First-principles data

crystal & symmetry & case & method & volume [Å³/atom] & expt. \\
\hline
Na2Ga2Se3Te & P3m1, No. 156 & - & DFT-LDA & 27 & - \\
TaN (tantalum(III) nitride) & P63mc, No. 186 & - & optB88-vdW & 13 & TaN (P6/mmm): volume 11.31 Å³/atom (diffraction) \\
CsCl-type rubidium iodide & - & - & TPSS & 45 & RbI (Fm-3m): volume 49.21 Å³/atom (diffraction) \\
WSnSe4 & P3m1 & - & r2SCAN+rVV10 & 24 & - \\
ordered Ta1.5Nb0.5O5 & Pmm2, No. 25 & - & PET-OMat-S (machine-learned potential) & 13 & - \\
Ir3CdN & Pm-3m & - & PET-OMat-S (machine-learned potential) & 14 & - \\
NbTiReWS8 & Pmm2 & - & DFT-LDA & 17 & - \\
In5PAsSb3 & R3m, No. 160 & - & PET-MAD-S 1.6 (machine-learned potential) & 32 & - \\
Zr2Ti2NbN5 & Immm, No. 71 & biaxial ε_∥ = -1.5%, (100) plane & DFT (PBEsol) & 10 & - \\
Na2Sb2Ni2O7 & C2/m & - & PBE+U & 18 & - \\
Cs2SnBr3I3 & R3m & -1% biaxial strain in the (11-20) plane & r2SCAN meta-GGA & 42 & - \\
Ni4AgZn5 & P4/mmm & -0.75% uniaxial strain along [110] & DFT (PBE) & 13 & - \\
ScSbSeTe2 & Cm, No. 8 & - & PBE+D3(BJ) & 28 & - \\
ScB3P4 & R3m & at 3 GPa & DFT (PBE) & 14 & - \\
Si2GeO6 & C2, No. 5 & - & rigid-ion Morse (force field) & 14 & - \\
MgPbO2 & P4mm, No. 99 & under 3 GPa pressure & DFT (PBEsol) & 15 & - \\
cubic BaMoO3 & - & biaxial ε_∥ = +2%, (110) plane & DFT (PBEsol) & 13 & - \\
B1 scandium monoantimonide & - & - & PET-OMat-S (machine-learned potential) & 26 & volume 25.05 Å³/atom (diffraction) \\
Si2N2O & Cmc21 & -0.5% uniaxial strain along [001] & DFT (PBE) & 12 & unstrained Si2N2O (Cmc21): volume 11.70 Å³/atom (diffraction) \\
Ca3CoSi2O8 & C2/c, No. 15 & - & PBE+U & 12 & - \\
Mn5Si3-type Y5Si3 & - & under uniaxial strain of -1.5% in the [0001] direction & DFT (PBEsol) & 24 & - \\
rocksalt lead monotelluride & Fm-3m, No. 225 & - & GFN1-xTB (tight binding) & 30 & volume 33.73 Å³/atom (diffraction) \\
rocksalt zirconium(III) nitride & - & - & r2SCAN+SOC & 12 & volume 11.99 Å³/atom (diffraction) \\
GeHf3O8 & Pmmm, No. 47 & - & PW91 & 12 & - \\